Calculated properties

When Al9Pd2Mg3 (Immm) is calculated with DFT-r2SCAN, the calculated bandgap energy is 0.00 eV.

We ran DFT-r2SCAN on AlCa2Ge2 (C2/m) and found that its real permittivity ε′ at 633 nm is 13 and its ε2 at 633 nm is 18.

When CoRe2O8·4H2O (P-1) is calculated with r2SCAN+U+rVV10, the shear elastic modulus is 11.4 GPa, the E-modulus is 29.3 GPa, the Poisson's ratio ν is 0.28, the crystal density is 4.16 g/cm3, the bulk modulus −V(∂P/∂V) is 19.1 GPa and the universal anisotropy index A^U is 2.3. Experimentally, Co(ReO4)2(H2O)4 (phase not stated) has a density of 3.9 g/cm³.

We ran DFT-r2SCAN on InAg3Sr (Cm) and found that its heat of formation is -0.23 eV per atom.

We ran DFT-r2SCAN on Ga4AuCoSc2 (Amm2) and found that its Sc 3d electron count per atom (filled states) is 1.9, its mean energy of the filled scandium 3d states measured from the Fermi level is -2.00 eV, its Co 3d electron count per atom (filled states) is 8.0, its mean energy of the filled cobalt 3d states measured from the Fermi level is -1.29 eV, its Au 5d electron count per atom (filled states) is 9.4 and its mean energy of the filled gold 5d states measured from the Fermi level is -5.92 eV.

We ran DFT-r2SCAN on AlCuPdTi (F-43m) and found that its CIELAB lightness L* is 71, its CIE 1976 a* coordinate is 5, its CIE b* is 3 and its chroma in the CIE L*a*b* colour space is 6.

We ran DFT-HSE06 on PbO (Cmce) and found that its calculated direct band gap is 2.80 eV, its calculated band gap in the presence of spin-orbit coupling is 2.44 eV and its calculated SOC-corrected minimum direct gap is 2.68 eV. As measured, PbO (P4/nmm) has a smallest direct gap of 2.84 eV (300 K, optical absorption). As measured, PbO (tetragonal alpha-PbO, P4/nmm) has a band gap of 1.9 eV (optical measurement).

When NaMgScCl6 (P-31c) is calculated with DFT-HSE06, the calculated direct band gap is 5.58 eV and the calculated band gap in the presence of spin-orbit coupling is 5.53 eV.